DFT results

rhombohedral Ca2MnIr3 (space group R-3m), neutral vacancy on the Mn sublattice | DFT-r2SCAN | change of the net moment by a vacancy: 1.15 μB
Cu6InO8 (space group Fm-3m), double counting: following, kelvin: 600 | r2SCAN+DMFT at 600 K | magnetic ions' share of the states at the poorer edge of the gap by DMFT, taken as 0 if there is no gap or a wide band sets it: 0.00 %
orthorhombic Zr3RuO (space group Cmcm), S at an interstitial site | DFT-r2SCAN (remark: with one O atom pushed out of its site, with the framework broken) | binding energy of one added S atom: 1.34 eV
argyrodite-type Ag7AsS6 | DFT-r2SCAN | magnetic moment: 0.00 μB/atom
orthorhombic Y3O4Br (space group Cmcm) | DFT-r2SCAN | shear modulus: 40 GPa | Young's modulus: 107 GPa
Sr2Ru3O10 (space group C2/m) | r2SCAN+rVV10 | density: 5.44 g/cm³ | energy above competing phases: 77 meV/atom | cohesive energy: 5.18 eV/atom
monoclinic Sc5S7 (space group C2/m), F at an interstitial site | DFT-r2SCAN | binding energy of one added F atom: 3.55 eV | volume that one added F atom takes up: 10.8 Å³ | change of the cell's net moment with one F atom added: 0.00 μB
orthorhombic Tl2Cu2GeSe4 (space group Ibam) | r2SCAN+rVV10 | volume: 23.7 Å³/atom
rhombohedral Li2ZrTeO6 (space group R3) | DFT-HSE06 | calculated least direct gap: 5.34 eV | calculated band gap with spin-orbit coupling: 4.99 eV | density: 5.12 g/cm³ | energy above competing phases: 1 meV/atom [experiment: band gap = 4.06 eV]
orthorhombic Sn2(BF4)F3 (space group Pnma) | r2SCAN+rVV10 | density: 4.15 g/cm³ | energy above competing phases: -7 meV/atom | cohesive energy: 4.68 eV/atom
trigonal U2C2Se (space group P-3m1), (0001) facet | r2SCAN+rVV10 | surface energy: 1.28 J/m2
TaN (space group P-62m), (21-30) surface | r2SCAN+rVV10 | surface energy: 3.43 J/m2
monoclinic Ca2Al3Ge (space group Cm) | DFT-r2SCAN | density: 2.93 g/cm³ | energy above competing phases: 79 meV/atom | cohesive energy: 3.52 eV/atom | states at Fermi level: 0.40 per eV per atom
perovskite-type LuRh3B, (110) facet | r2SCAN+rVV10 | surface energy: 2.63 J/m2
CrB-type niobium monoboride | r2SCAN, quasi-harmonic to first order | mean linear thermal expansion at 300 K by r2SCAN: 5.0 10⁻⁶/K | mean linear thermal expansion from 300 to 1000 K by r2SCAN: 6.2 10⁻⁶/K | mean Grüneisen parameter at 300 K by r2SCAN: 1.50 | thermal pressure coefficient at 300 K by r2SCAN: 4.01 MPa/K [experiment: linear thermal expansion coefficient = 12.9 10⁻⁶/K (300 to 1300 K)]
triclinic HgZn7Ti8N16 (space group P1) | r2SCANh | magnetic moment: 0.00 μB/atom
RuPt8 (space group I4/mmm) | DFT-r2SCAN | magnetic moment: 0.62 μB/atom
rhombohedral AgScSe2 (space group R3m) | r2SCAN+rVV10 | density: 5.51 g/cm³ | energy above competing phases: 25 meV/atom | cohesive energy: 4.46 eV/atom [experiment: AgScSe2 (orthorhombic, AgErSe2 type, P212121): density = 5.33 g/cm³ (X-ray density)]
NaSr5Ge5N2 (space group Pmmn), neutral N vacancy, N-rich | DFT-r2SCAN | formation energy: 1.69 eV
rhombohedral Bi2AsS (space group R-3m), (01-12) facet | r2SCAN+rVV10 | surface energy: 0.32 J/m2
rhombohedral Na8Al6Si6O25 (space group R3) | DFT-r2SCAN | depth of the self-trapped hole's level: 2.11 eV | hole self-trapping energy: 1.058 eV
orthorhombic barium digermanate (space group Cmce) | r2SCAN+rVV10 | shear modulus: 67 GPa | Young's modulus: 171 GPa
rhombohedral TlFe(BO3)2 (space group R-3) | r2SCAN+U | volume: 10.2 Å³/atom
orthorhombic Ca2NiPtP2 (space group Pmc21), Co at an interstitial site | DFT-r2SCAN (remark: with one Ni atom pushed out of its site) | volume that one added Co atom takes up: 3.2 Å³